| Crystal | Symmetry | Case | experiment | Theory | Volume [Å³/atom] |
|---|---|---|---|---|---|
| barium aluminum silicide BaAl2Si2 | I4/mmm | - | BaAl2Si2 (Pnma): volume = 23.16 Å³/atom (298 K, diffraction) | PET-OMAD-S (machine-learned potential) | 21.3 |
| intermetallic GaIn2 | Fm-3m | - | - | DFT (PBEsol) | 25.0 |
| rock-salt niobium carbide | Fm-3m | - | volume = 11.16 Å³/atom (diffraction) | revPBE | 11.3 |
| cubic lithium antimonide | - | -0.8% biaxial strain in the (001) plane | unstrained Li3Sb (Fm-3m): volume = 17.64 Å³/atom (diffraction) | CHGNet 0.3.0 (machine-learned potential) | 17.8 |
| Zn2HgSeTe2 | I-4m2 | - | - | DFT (PBEsol) | 28.0 |
| sodium tantalum nitride NaTaN2 | R-3m | -2.4% biaxial strain in the (11-20) plane | - | DFT (PBE) | 11.7 |
| intermetallic Al2Mo | P4/mmm | - | - | DFT (PBEsol) | 18.7 |
| AlBN2 | P-4m2 | - | - | SCAN | 8.0 |
| rock-salt lithium iodide | - | +2% uniaxial strain along [001] | unstrained LiI (Fm-3m): volume = 27.00 Å³/atom (diffraction) | DFT (PBEsol) | 26.0 |
| intermetallic Ti2Ag | I4/mmm | - | - | DFT (r2SCAN) | 17.1 |
| rock-salt tantalum carbide | - | +2.4% uniaxial strain along [001] | unstrained TaC (Fm-3m): volume = 11.04 Å³/atom (diffraction) | MACE-MPA-0 (machine-learned potential) | 11.3 |
| delta-titanium hydride | - | at 6 GPa | TiH2 (Fm-3m) at ambient pressure: volume = 7.42 Å³/atom (diffraction) | DFT (PBEsol) | 6.7 |